Simulation summary

MoWS3Se in No. 156; optB88-vdW; hole effective mass (harmonic mean over directions): 0.790 m₀
Ga2TeSe, freestanding sheet; DFT-r2SCAN (remark: without LO-TO splitting); maximum zone-center phonon frequency (no LO-TO splitting): 294 cm-1
Heusler SnFeRu2; AM05; atomic volume: 14.4 Å^3/atom [experimental value: volume 14.91 Å³/atom (diffraction)]
InAl4N5 in R-3m, -1.5% biaxial strain in the (0001) plane; mBJ; hole effective mass (harmonic mean over directions): 0.712 m₀
FeBiS3 in No. 160, external pressure of 4 GPa; revPBE (remark: doubtful); magnetic moment: 0.42 μB per atom
NbHfSe2Te2, freestanding sheet; DFT-PBEsol; density of states within about 0.2 eV of the Fermi energy: 0.510 states/eV per atom
AlB3As4 in No. 187; PBE+D3; calculated energy band gap: 0.00 eV
AuCuGe2 in No. 31, using the IrAuGe2 cell parameters; RPBE; calculated energy band gap: 0.00 eV
ZrCuSi2 in P4/nmm, -2% biaxial strain in the (001) plane; PET-MAD-S 1.6 (machine-learned potential); atomic volume: 15.2 Å^3/atom
In2GaAlO6 in P-6m2, +3.6% biaxial strain in the (0001) plane; PBE+D3(BJ); E(ε) − E(0): 24.02 meV per atom; half-trace of the in-plane stress tensor (compression negative): 8.471 GPa
WHfSiGe in No. 47; DFT-PBEsol (remark: doubtful: it includes the strain energy of another functional's geometry); enthalpy of formation: -0.13 eV per atom
CuPt-ordered GaInAs2; DFT-PBE; modulus of rigidity (Hill average): 30.47 GPa; aggregate Young's modulus Y (VRH): 76.69 GPa; ΔE (vs. Amm2 phase): 11.17 meV per atom; polycrystalline Poisson's ratio ν (Hill average): 0.258; Vickers hardness predicted by an empirical model: 4.601 GPa; polycrystalline longitudinal sound velocity: 4.238 km/s
WO3 in Pm-3m; DFT-PBEsol (remark: doubtful); calculated Eg (direct): 1.579 eV [experimental value: WO3 (P21/c): smallest direct gap 3.5 eV (direct optical gap, photoelectrochemical)]
rock-salt LaAs in No. 225, uniaxial strain ∥ [110]: +1%; MACE-MPA-0 (machine-learned potential); E(ε) − E(0): 0.864 meV per atom; σ_uniaxial (tensile > 0): 0.932 GPa
AlBNSb in No. 25; PW91 (remark: doubtful: it includes the strain energy of another functional's geometry); enthalpy of formation: -0.09 eV per atom
InAl3N3As in P3m1; r²SCAN+D3(BJ); calculated energy band gap: 0.00 eV